DFT results

## cubic AuGeLi2 (F-43m, #216)
AM05 results
volume: 14.7 Å³ per atom
experiment: volume 14.68 Å³/atom (diffraction)

## D022 tantalum trialuminide
PBEsol+SOC results
ΔEf: -0.32 eV/atom
experiment: formation enthalpy -95.3 kJ/mol, or -0.247 eV/atom (298 K, Knudsen effusion mass spectrometry)

## orthorhombic Mo3ReS8 (Pmm2, #25), uniaxial [100] strain of -3%
PBE+D3(BJ) results
N(E) within ~0.4 eV of EF: 0.216 states/eV per atom
E_strained − E_unstrained: 10.14 meV per atom
tension-positive uniaxial stress: -6.469 GPa

## rhombohedral Fe3O6Se (R3, #146)
PET-OMat-S (machine-learned potential) results
Hill shear modulus: 52.02 GPa
Young's modulus (Voigt–Reuss–Hill average): 125.7 GPa
C11: 155.8 GPa
C12: 57.31 GPa
C13: 26.77 GPa
C33: 124.3 GPa

## Al3As2Sb (P3m1)
DFT (LDA) results
lowest zone-center optical phonon frequency (negative if imaginary): 53.97 1/cm

## tetragonal AlLaO6ScY (I-4, #82)
SevenNet-l3i5 (machine-learned potential) results
remark: without LO-TO splitting
ω_max(Γ): 731 1/cm

## KBBF (BBe2F2KO3), under biaxial strain of -2.25% in the (0001) plane, other dimensions fixed
PET-MAD-S 1.6 (machine-learned potential) results
E_strained − E_unstrained: 11.56 meV per atom
mean in-plane stress (negative in compression): -7.378 GPa

## TaNb (Cmmm)
revPBE results
N(E) within ~0.2 eV of EF: 1.446 states/eV per atom
mean Fermi speed: 5.203 10⁵ m/s
Hill shear modulus: 49.67 GPa
Young's modulus (Voigt–Reuss–Hill average): 136.6 GPa
Hill-averaged Poisson ratio: 0.375
longitudinal sound speed in the polycrystalline material: 4.495 km s⁻¹

## hexagonal CuInTb (P-62m, #189), under biaxial strain of -2.25% in the (0001) plane, other dimensions fixed
DFT-PBEsol results
N(E) within ~0.2 eV of EF: 2.809 states/eV per atom
spin polarisation near the Fermi level: -81.69 %
largest local spin magnetic moment μ_spin: 5.915 Bohr magnetons
E_strained − E_unstrained: 11.76 meV per atom
mean in-plane stress (negative in compression): -4.291 GPa

## NaCl-type tin monosulfide
PET-OMAD-S (machine-learned potential) results
bulk elastic modulus: 62 GPa
experiment: SnS (Pnma): bulk modulus 36.6 GPa (synchrotron powder XRD under pressure)

## SnSi2Ge3 (I-4m2), -1.5% biaxial strain in the (001) plane
DFT-PBEsol results
strain component in the direction normal to (001): 1.201 %

## cubic CuIn2 (Fm-3m, #225)
AM05 results
volume: 20.6 Å³ per atom

## orthorhombic O4TaV (Cmmm, #65), constrained to the CrTaO4 lattice
MACE-MPA-0 (machine-learned potential) results
Hill shear modulus: 73.21 GPa
Young's modulus (Voigt–Reuss–Hill average): 196.7 GPa
Hill-averaged Poisson ratio: 0.343
longitudinal sound speed in the polycrystalline material: 6.499 km s⁻¹
vt (polycrystal): 3.174 km s⁻¹
Debye temperature ΘD from the average sound velocity: 473.5 K

## hcp magnesium (P63/mmc, #194)
DFT-PBE results
volume: 22.9 Å³ per atom
experiment: volume 23.24 Å³/atom (diffraction)

## alpha-GeTe (R3m)
DFT-PBEsol results
calculated smallest direct gap: 0.477 eV

## Mo2S3Se, two-dimensional crystal, uniaxial Δa/a0 = +1.5%, with a the shortest lattice vector
DFT-r2SCAN results
direction-averaged hole mass mh (harmonic mean): 2.458 m0
E_strained − E_unstrained: 2.399 meV per atom
2D uniaxial stress σ (positive in tension): 1.784 N/m

## BaSO3 (P21/m)
DFT-PBEsol results
ΔEf: -2.28 eV/atom
experiment: formation enthalpy -282.6 kcal/mol, or -2.451 eV/atom (298 K)

## rhombohedral CoFe2Pd (R3m, #160), constrained to the Fe2CoNi lattice
RPBE results
net magnetization: 1.79 μB/atom

## monoclinic Ge3N8Sn3 (Pm, #6), +1.5% (100) biaxial strain
DFT-PBE results
volume: 15.1 Å³ per atom

## monoclinic CdHg5S6 (Pm, #6)
DFT-PBE results
remark: doubtful
Hill shear modulus: 14.76 GPa
Young's modulus (Voigt–Reuss–Hill average): 40.38 GPa
Hill-averaged Poisson ratio: 0.368
longitudinal sound speed in the polycrystalline material: 3.228 km s⁻¹
vt (polycrystal): 1.477 km s⁻¹
Debye temperature ΘD from the average sound velocity: 165.7 K

## HfSnSe4 (C2/m)
r²SCAN+rVV10 results
calculated VBM–CBM gap: 0.58 eV

## Sn2ZrTiO6 (P4mm)
DFT-PBE results
lowest zone-center optical phonon frequency (negative if imaginary): -52.24 1/cm
ε∞ (isotropic average): 6.242
directionally averaged long-wavelength refractive index: 2.498
Δn (ne − no): -0.041

## tetragonal barium iron tantalate (Ba2FeTaO6) (P4/mmm, #123)
DFT-PBE results
remark: not the ground state
volume: 13.9 Å³ per atom

## monoclinic AgAlMo2O8 (P2, #3), -4.5% (001) biaxial strain
DFT-PBE results
E_strained − E_unstrained: 31.10 meV per atom
mean in-plane stress (negative in compression): -10.22 GPa